Computed values

wurtzite BP; DFT-PBE; lattice parameter a 3.198 Å; unit-cell parameter c 5.303 Å; crystal density 2.954 g/cm^3; average nearest-neighbor distance ⟨dNN⟩ 1.963 Å; shortest B nearest-neighbour distance 1.963 Å; longest B bond length in the first coordination shell 1.985 Å; vs lab value: BP (F-43m): density 2.89 g/cm³
B2C6Cs [Amm2], uniaxially strained by +1.6% along [010]; DFT-PBE; lattice parameter a 6.104 Å; unit-cell parameter b 5.182 Å; unit-cell parameter c 9.006 Å; crystal density 2.642 g/cm^3; average nearest-neighbor distance ⟨dNN⟩ 1.667 Å; shortest C nearest-neighbour distance 1.421 Å
GeNi2 [P63/mmc], at 5 GPa; DFT-PBE; lattice parameter a 3.997 Å; unit-cell parameter c 5.040 Å; crystal density 9.052 g/cm^3; average nearest-neighbor distance ⟨dNN⟩ 2.378 Å; shortest Ge nearest-neighbour distance 2.307 Å; longest Ge bond length in the first coordination shell 2.629 Å; vs lab value: GeNi2 (NiAs type, P63/mmc) at ambient pressure: a = 3.95, c = 5.04 Å (composition may deviate from nominal)
Ge5N8Si [F-43m]; DFT-PBEsol; lattice parameter a 8.153 Å; crystal density 6.168 g/cm^3; average nearest-neighbor distance ⟨dNN⟩ 1.884 Å; shortest N nearest-neighbour distance 1.815 Å; longest N bond length in the first coordination shell 2.010 Å
O8Ti3Zr [Cm], (010) biaxial strain, ε = +1.5%; DFT-PBEsol; lattice parameter a 10.72 Å; unit-cell parameter b 3.791 Å; unit-cell parameter c 7.764 Å; crystal density 4.086 g/cm^3; average nearest-neighbor distance ⟨dNN⟩ 1.929 Å; shortest Ti nearest-neighbour distance 1.879 Å
C4Ge3Si7 [R3m], at 6 GPa; rev-vdW-DF2; lattice parameter a 2.999 Å; unit-cell parameter c 73.33 Å; crystal density 4.033 g/cm^3; average nearest-neighbor distance ⟨dNN⟩ 2.045 Å; shortest C nearest-neighbour distance 1.839 Å; longest C bond length in the first coordination shell 1.900 Å
AlBGaN3 [P3m1], at 4.5 GPa; DFT-PBE; lattice parameter a 2.970 Å; unit-cell parameter c 14.59 Å; crystal density 4.455 g/cm^3; average nearest-neighbor distance ⟨dNN⟩ 1.732 Å; shortest B nearest-neighbour distance 1.510 Å; longest B bond length in the first coordination shell 1.511 Å
AgGeTm [P-62m], (0001) biaxial strain, ε = -3%; DFT (LDA); lattice parameter a 6.696 Å; unit-cell parameter c 4.304 Å; crystal density 10.41 g/cm^3; average nearest-neighbor distance ⟨dNN⟩ 2.691 Å; shortest Ge nearest-neighbour distance 2.589 Å; longest Ge bond length in the first coordination shell 2.934 Å; vs lab value: unstrained AgGeTm (hexagonal AlNiZr-type (ordered Fe2P), P-62m): a = 7.05, c = 4.14 Å (300 K, powder X-ray diffraction)
Hf3Nb2WN6 [Cmmm], at 5 GPa; DFT-PBEsol; lattice parameter a 4.401 Å; unit-cell parameter b 13.17 Å; unit-cell parameter c 4.407 Å; crystal density 12.86 g/cm^3; average nearest-neighbor distance ⟨dNN⟩ 2.188 Å; shortest N nearest-neighbour distance 2.168 Å
Ge3N8Sn3 [R-3m], (0001) biaxial strain, ε = +2.25%; DFT-PBEsol; lattice parameter a 6.235 Å; unit-cell parameter c 14.98 Å; crystal density 6.779 g/cm^3; average nearest-neighbor distance ⟨dNN⟩ 2.064 Å; shortest Ge nearest-neighbour distance 2.042 Å; longest Ge bond length in the first coordination shell 2.089 Å
BO7Sr3V [P63mc]; PBE+U; lattice parameter a 5.417 Å; unit-cell parameter c 14.53 Å
Zn2SSe [P3m1], +1% biaxial strain in the (0001) plane; DFT-PBE; lattice parameter a 3.985 Å; unit-cell parameter c 6.444 Å; crystal density 4.530 g/cm^3; average nearest-neighbor distance ⟨dNN⟩ 2.399 Å; shortest Se nearest-neighbour distance 2.462 Å; longest Se bond length in the first coordination shell 2.489 Å
WMoAl10 [P312], at 16 GPa; DFT-r2SCAN; lattice parameter a 4.706 Å; unit-cell parameter c 8.575 Å; crystal density 5.550 g/cm^3; average nearest-neighbor distance ⟨dNN⟩ 2.654 Å; shortest W nearest-neighbour distance 2.657 Å; longest W bond length in the first coordination shell 2.717 Å
SSe3Sn2, freestanding sheet; DFT-PBE; lattice parameter a 7.638 Å; average nearest-neighbor distance ⟨dNN⟩ 2.684 Å; distance between the outermost atomic planes 3.221 Å
CuIn4 [C2/m], at 1.5 GPa; DFT-PBEsol; lattice parameter a 5.889 Å; unit-cell parameter b 3.179 Å; unit-cell parameter c 11.96 Å; crystal density 7.984 g/cm^3; average nearest-neighbor distance ⟨dNN⟩ 2.849 Å; shortest Cu nearest-neighbour distance 2.680 Å
L11 CuNi [R-3m]; DFT-PBEsol; lattice parameter a 2.473 Å; unit-cell parameter c 12.20 Å; crystal density 9.425 g/cm^3; average nearest-neighbor distance ⟨dNN⟩ 2.473 Å